With r2SCAN, we obtain for Hf2MgS6Yb (space group C2/m) a shear modulus of 35 GPa and a Young's modulus of 86 GPa. With r2SCAN, we obtain for Al4Cu6Mg3Se16Zn4 (space group P1) a volume of 22.3 Å³ per atom. Calculations on Mn2Rh3Bi (space group P-3m1) with r2SCAN yield an energy of formation of -0.31 eV per atom. Calculations on CaGd2Mg2Si3O12 (space group I41/acd) with r2SCAN yield a bulk modulus of 158 GPa. Calculations on Zn3V2O8 (space group P21/c) with r2SCAN yield a calculated band gap of 3.41 eV. Measurements on Zn3V2O8 (Cmce) find a band gap of 2.96 eV (powder, UV-vis absorption edge with integrating sphere). Calculations on the Fe2HfRu2Si2Zr (111) surface (space group P-4m2) (NSP calculation) with r2SCAN yield a surface energy of 2.64 J/m². Calculations on Li16Ni4MoO4(PO4)7 (space group P1) with r2SCAN+U (remark: the magnetic order is undecided) yield a largest atomic moment of 1.69 μB, a magnetisation of 0.02 T and a lead of parallel spins over the best other order of -14 meV per magnetic atom. Calculations on C2TaU (space group P63/mmc) with r2SCAN yield an energy of formation of -0.62 eV per atom. With HSE06, as a correction to r2SCAN+rVV10, we obtain for the Mg3Te4Zn (11-20) surface (space group P3m1) an ionisation energy by HSE06 of 5.55 eV and an electron affinity by HSE06 of 4.42 eV. With r2SCAN, we obtain for Sr6Mg13Sb13 (space group P-3) a bulk modulus of 39 GPa. Calculations on BaBe3O4 (space group P-62c) with r2SCAN yield a density of 4.39 g/cm³ and a cohesive energy of 6.04 eV/atom. With r2SCAN, we obtain for AlCaMg (space group Imma) a surface energy of the lowest termination of the easiest face of 0.66 J/m², a work function of the lowest termination of the easiest face of 3.01 eV and a share of Al in the easiest face as seen from above of 20 %. With r2SCAN, we obtain for B4HN4Na (space group P21/c) a density of 1.91 g/cm³, an energy above competing phases of 89 meV/atom and a cohesive energy of 5.80 eV/atom. With r2SCAN+rVV10, we obtain for NiSnZr half-Heusler a net moment of 0.00 μB per atom. With r2SCAN, we obtain for the BNi13Pd3 (02-21) surface (space group R-3m) a surface energy of 2.17 J/m². Calculations on Ge2O5Pb (space group P21/c) with G0W0 with the Bethe-Salpeter equation (from r2SCAN) yield an energy of the lowest direct exciton by G0W0 and the Bethe-Salpeter equation of 4.99 eV and a calculated binding energy of the exciton that the optical gap counts of 0.78 eV. Calculations on PbZn26Te27 (space group F-43m) with HSE06 yield a calculated band gap with spin-orbit coupling of 1.27 eV. Calculations on Mg3MnO4 (space group Cmmm) with r2SCAN+U yield a net moment of 0.00 μB per atom. Calculations on In5N6Nb4Zr5 (space group P3m1) with r2SCAN yield a shear modulus of 87 GPa and a Young's modulus of 222 GPa. With r2SCAN, we obtain for NiIn3 (space group Cmcm) a net moment of 0.00 μB per atom. Calculations on Na2Pd2Sb (space group Cmce) with r2SCAN+rVV10 yield a shear modulus of 20 GPa and a Young's modulus of 53 GPa. Calculations on Hf3N8Y5 (space group R-3m) with r2SCAN+rVV10 yield a shear modulus of 158 GPa and a Young's modulus of 381 GPa. Calculations on CuSi2O5 (space group P21/c) with r2SCAN+U+rVV10 yield a density of 3.46 g/cm³ and an energy above competing phases of 27 meV/atom. Calculations on MnVO3 (space group P-1) with r2SCAN+U yield a shear modulus of 66 GPa and a Young's modulus of 174 GPa. Calculations on Ba6Mg2MnSnMo2O18 (space group Immm) with r2SCAN yield a net moment of 0.00 μB per atom. Calculations on the CaIn2Ni2 (100) surface (space group C2/m) (NSP calculation) with r2SCAN yield a work function of 2.62 eV. With r2SCAN, we obtain for NaBF4 (space group I-4) an energy of formation of -3.13 eV per atom. When NaBF4 (Cmcm) is measured, the formation enthalpy is -1845 kJ/mol, or -3.187 eV/atom (298 K, Kubaschewski's thermochemical tables). Calculations on As11Bi5O23 (space group P1) with r2SCAN yield a density of 5.83 g/cm³, an energy above competing phases of 33 meV/atom and a cohesive energy of 4.04 eV/atom. With r2SCAN+rVV10, we obtain for the Ag11As3GaGdSe16 (010) surface (space group Cm) a surface energy of 0.31 J/m². Calculations on Bi3LiZr2 (space group P-4m2) with r2SCAN+rVV10 (remark: the magnetic order is undecided) yield a net moment of 0.07 μB per atom. With r2SCAN, we obtain for the GaHf4N2PbTl (010) surface (space group Pmn21) an adsorption energy of whole H2O in r2SCAN of -0.24 eV. Calculations on Al2AsLiS2 (space group I-4m2) with HSE06 yield a calculated least direct gap of 2.82 eV.